Calculated properties

crystal & space group & system & theory & remark & result & measured \\
\hline
Cu4S3O & - & 2D slab & PBE & - & electron work function 4.9 eV & - \\
Sn4S5Se3 & No. 156 & neutral antisite Se on the Sn sublattice (Se_Sn) (site 2 of 4), 36-site supercell & PBE+D3(BJ) & - & average outward breathing displacement of the defect's nearest neighbours -0.024 Å; largest atomic shift in the host crystal 0.074 Å & - \\
Rb2SnBr3Cl3 & No. 42 & neutral Cl interstitial (Cl_i), 36 atoms per supercell, pure elements as reference & PET-OMat-S (machine-learned potential) & - & formation enthalpy 1.1 eV & - \\
Mg2Zn3O5 & R3m & - & MACE-MPA-0+D3(BJ) (machine-learned potential) & - & formation energy from the elements -2.1 eV per atom & - \\
collapsed tetragonal CaFe2As2(100) & No. 139 & 3.9 Å thick film & PBEsol & doubtful & average DOS within approximately ±0.2 eV of the Fermi level 1.127 states/eV per atom & - \\
ReSTe(001) & No. 216 & 10.0 Å thick film & PBEsol & - & surface energy 0.7 J m⁻² & - \\
Mn2AsPS6 & - & 2D slab & r2SCAN & doubtful: it includes the strain energy of another functional's geometry & enthalpy of mixing from the two-dimensional end members MnPS3 and MnAsS3 of the same structure type 89.20 meV/atom & - \\
Cu2InAlO4 & C2/m & (010) surface, 6.1 Å film & PBEsol & - & electron affinity 4.3 eV & - \\
TiAl3-type NbGa3 & - & - & PBE & doubtful: it includes the strain energy of another functional's geometry & formation energy from the elements -0.3 eV per atom & - \\
CdSnS2 & R3m & sheet, 3 layers & r²SCAN+D3(BJ) & doubtful & electron work function 4.5 eV & - \\
hexagonal-diamond Ge(10-11) & No. 194 & film thickness: 10.7 Å, termination: H & HSE06 & - & VBM depth below vacuum 4.8 eV & - \\
TaSnSe4 & No. 10 & 2D slab, 1L & optB88-vdW & - & formation energy from the elements -0.4 eV per atom & - \\
MnP-type PtGe & - & - & LDA & - & volume per atom 16 Å³/atom & volume = 16.14 Å³/atom (diffraction) \\
CsCd4As3 & No. 166 & neutral vacancy on the Cs sublattice (V_Cs), 32-site supercell & r2SCAN & - & average outward breathing displacement of the defect's nearest neighbours -0.015 Å; largest atomic shift in the host crystal 0.057 Å & - \\
ScGaAlN3 & Imm2 & neutral Ga vacancy, 30-atom cell & PBE & - & average outward breathing displacement of the defect's nearest neighbours 0.122 Å; largest atomic shift in the host crystal 0.172 Å & - \\
ZnTe & - & neutral vacancy on the Te sublattice (V_Te), 32-site supercell & HSE06 & - & computed largest eigenvalue gap in the neighborhood of the Fermi level 2.506 eV; computed E_LUMO − E_HOMO 2.506 eV & undoped ZnTe (cubic, F-43m): band gap = 2.26 eV (300 K) \\